PET-OMat-S (machine-learned potential) run on Ni₂Cu₄SnSb₇ [No. 6] finished: atomic volume = 20.7 Å3/atom
PET-MAD-S 1.6 (machine-learned potential) run on Cs₂MgBr₄ [No. 139] finished: atomic volume = 36.9 Å3/atom
HSE06 run on CaHgAs [No. 12] finished: atomic volume = 25.8 Å3/atom
rVV10 run on 4Hb-tantalum disulfide finished: atomic volume = 19.8 Å3/atom; vs experiment: TaS2 (Fmm2): volume 35.06 Å³/atom (diffraction)
PET-OMat-S (machine-learned potential) run on Ta12Ir3Rh [Fm-3] finished: atomic volume = 17.3 Å3/atom
MACE-MPA-0+D3(BJ) (machine-learned potential) run on In₆PSb₅ [No. 25] finished: atomic volume = 33.0 Å3/atom
r2SCAN run on chalcopyrite-type zinc germanium phosphide finished: atomic volume = 19.9 Å3/atom; vs experiment: volume 20.05 Å³/atom (diffraction)
PBEsol run on ordered Sr₂GaSi₀.₅Ge₀.₅N [No. 6] finished: atomic volume = 22.6 Å3/atom
SevenNet-l3i5 (machine-learned potential) run on Zr₂TiO₄ [No. 69] finished: atomic volume = 12.2 Å3/atom
r2SCAN+D3(BJ) run on PdTa₂S₄Te₂ [No. 12] finished: atomic volume = 21.9 Å3/atom
PBEsol run on MgZn4CdHg4Se4Te6 [P1] finished: atomic volume = 29.2 Å3/atom
PET-OMat-S (machine-learned potential) run on MgLi2SiSeS3 [Cm] finished: atomic volume = 21.2 Å3/atom